At the DFT-r2SCAN level, Ag3V4O12 (P1) shows a maximum magnetic moment on an individual atom of 0.36 μ_B, a μ_0M_s of 0.00 T and an energy advantage of parallel spin alignment over the best alternative arrangement of -1 meV per magnetic atom. At the r2SCAN+DMFT at 600 K with a fixed double counting level, Fe2Co3Ge (P-3m1) (double counting: fixed, kelvin: 600) shows a minimum of the magnetic-ion character at the VBM and at the CBM (DMFT, 0 if gapless or if the gap is set by a wide band) of 0.00 %. At the DFT-HSE06 level, Ba2MnRuO6 (R-3m) shows a computed energy gap of 1.67 eV. In experiments on SiO2 (P3121), the formation enthalpy is -910.9 kJ/mol (298 K, Kubaschewski thermochemical tables). According to DFT-r2SCAN, high quartz (SiO2) has a formation energy from the elements of -3.01 eV atom⁻¹. According to DD-r2SCANH with spin-orbit coupling, AgC2N3 (P3_121) has a computed energy gap of 5.41 eV. According to RPBE, a L10 FeAu(101) slab (slab: large) has a DFT (RPBE) adsorption energy for O* of 0.199 eV. According to r2SCAN+rVV10, Ca2IrO5 (Pnma) has a cell volume per atom of 12.3 Å³/atom. At the the study of a defect (r2SCAN, against HSE06's band edges) level, interstitial Cl in PdSi64 (P-43m) shows a formation energy of the defect with the Fermi level at mid-gap, under growth conditions that favour it of 3.36 eV and an interstitial E_f at EF = Eg/2 (elemental chemical potential) of 1.55 eV. At the DFT-r2SCAN level, Ni3Cu7 (R-3m) shows a density ρ of 9.28 g/cc, a signed distance to the hull of all other phases (positive above) of 11 meV per atom, a cohesion energy of 4.10 eV atom⁻¹ and a D(EF) of 0.48 per eV per atom. At the r2SCAN+rVV10 level, NaSnSbTe3 (Imm2) shows a formation energy from the elements of -0.45 eV atom⁻¹. According to DFT-r2SCAN, Sc3SeS2 (Immm) has a surface energy for the energetically favored orientation and termination of 0.50 J/m^2 and a work function of the most stable termination of the lowest-energy surface of 2.85 eV. At the the study of adsorption in the RPA (on RPBE's orbitals and structures) level, a TiW2Re(112) slab (Immm) shows a RPA energy of atop CO relative to its most stable non-atop site of 0.34 eV.